Zn2Ni6N in P4/mmm by HSE06 => calculated energy band gap 0.00 eV
D03 NdMg3 by SevenNet-0 (machine-learned potential) => lowest Γ-point phonon frequency excluding acoustic modes (imaginary reported as negative) 126.4 1/cm
Ga3Pt3Zr2Hf in Amm2 by PET-OMAD-S (machine-learned potential) => Hill-averaged shear modulus G_H 63.04 GPa, VRH Young's modulus 166.8 GPa, Poisson's ratio (Voigt–Reuss–Hill average) 0.323, longitudinal sound speed in the polycrystalline material 4.404 km s⁻¹, polycrystalline transverse sound velocity 2.252 km s⁻¹, Θ_D (elastic) 291.3 K
Ga4V2Hf in I4/mmm by rSCAN (remark: doubtful: it includes the strain energy of another functional's geometry) => formation energy -0.42 eV/atom
V2Ru in P-3m1 by PET-OMat-S (machine-learned potential) => average volume per atom 13.4 Å^3/atom
ZnMgSe2 in P3m1 by PBEsol (remark: without LO-TO splitting) => top zone-centre optical mode 292 1/cm
Ni2W in Cmcm by LDA => formation energy -0.13 eV/atom
zircon VLuO4, at p = 6 GPa by r2SCAN => a-axis length 6.920 angstrom, lattice constant c 6.159 angstrom, mass per unit volume 6.529 g/cm3, avg. NN distance r_NN 1.780 angstrom, average Lu-site bond length (8 nearest neighbors) 2.294 angstrom [observed: VLuO4 (I41/amd) at ambient pressure: a = 7.024, c = 6.229 Å (single crystal, 296 K, single-crystal XRD); VLuO4 (zircon-type, I41/amd): density 6.266 g/cm³ (single crystal, 296 K, X-ray density, single-crystal X-ray diffraction)]
K3HF2 in Immm by HSE06 (remark: doubtful: it includes the strain energy of another functional's geometry) => formation energy -1.94 eV/atom
HfSc2N in Immm, (001) plane strained biaxially by +1.2% by HSE06 => calculated energy band gap 0.00 eV
Ti2AuAs3 in P-4m2 by PBEsol => bulk elastic modulus 132 GPa
CdZn4S5 in I-4m2 by PBEsol => average volume per atom 20.2 Å^3/atom
A15 Nb3Ge in Pm-3n, +3% uniaxial strain along [001], other dimensions held by PBEsol (remark: without LO-TO splitting) => top zone-centre optical mode 209 1/cm
Pt3AuAl8 in Pm-3m by PET-MAD-S 1.6 (machine-learned potential) => Hill-averaged shear modulus G_H 34.04 GPa, VRH Young's modulus 92.92 GPa, maximum zone-centre phonon frequency ω_max of the modelled cell 319.2 1/cm, excess enthalpy over a mechanical mixture of Fm-3m AuAl2 and Fm-3m PtAl2 -3.002 meV atom⁻¹, Poisson's ratio (Voigt–Reuss–Hill average) 0.365, longitudinal sound speed in the polycrystalline material 4.492 km s⁻¹
Au3Ca2Sr in P4/mmm by r2SCAN => mass per unit volume 8.503 g/cm3, avg. NN distance r_NN 3.139 angstrom, a-axis length 3.672 angstrom, lattice constant c 10.98 angstrom, mean first-shell distance ⟨R⟩ for the Au site 3.355 angstrom
NbLaBa2O6 in I4/m, [100] axis strained uniaxially by +1.6% by HSE06 => calculated direct band gap 4.668 eV, energy relative to the unstrained structure 1.609 meV atom⁻¹, σ (uniaxial, tension positive) 2.009 GPa